[DFT (LDA)] CuBSi4N4 (P-43m, cubic): calculated E_g^dir = 0.642 eV
[GW (G₀W₀@r²SCAN)] ZnSn2O5 (C2/c, monoclinic), using the ZnGe2O5 cell parameters: calculated E_g^dir = 3.726 eV
[DFT-HSE06] MgBeZn2O4 (I-42m, tetragonal): calculated E_g^dir = 3.930 eV, m_h* (harmonic average over directions) = 0.915 m0
[rVV10] C6H7N3OS (P21/c, monoclinic), at p = 2 GPa: calculated E_g^dir = 2.110 eV
[TASK] Al2SSe2 (Cc), -1% uniaxial strain along [001]: calculated E_g^dir = 4.532 eV
[PBE0] MgSnBr6 (P312, trigonal): calculated E_g^dir = 2.371 eV
[DFT-HSE06] LuInSe2 (R3m, rhombohedral), using the ScInSe2 cell parameters: calculated E_g^dir = 2.229 eV
[DFT-HSE06] NaLa2TaO6 (P21/c, monoclinic), applied [010]–[001] shear of +3%: calculated E_g^dir = 5.856 eV, strain-induced change in total energy = 2.586 meV/atom, stress in shear = 1.969 GPa
[GW (G₀W₀@PBEsol)] Sr2Pb3O8 (C2/m, monoclinic), using the Sr2Sn3O8 cell parameters: calculated E_g^dir = 3.080 eV
[DD-RSH-CAM] YTaN2O (Fmmm), on the lattice of LaTaN2O: calculated E_g^dir = 1.906 eV [measured: unstrained YTaN2O (alloy, Pnma): band gap = 2.1 eV (diffuse reflectance)]
[DD-PBE0+SOC] CsRb3P2Br10 (Pmm2), at 0.5 GPa: calculated E_g^dir = 4.375 eV
[r²SCAN+D4] C3H3IN2O3 (P21/m, monoclinic): calculated E_g^dir = 3.034 eV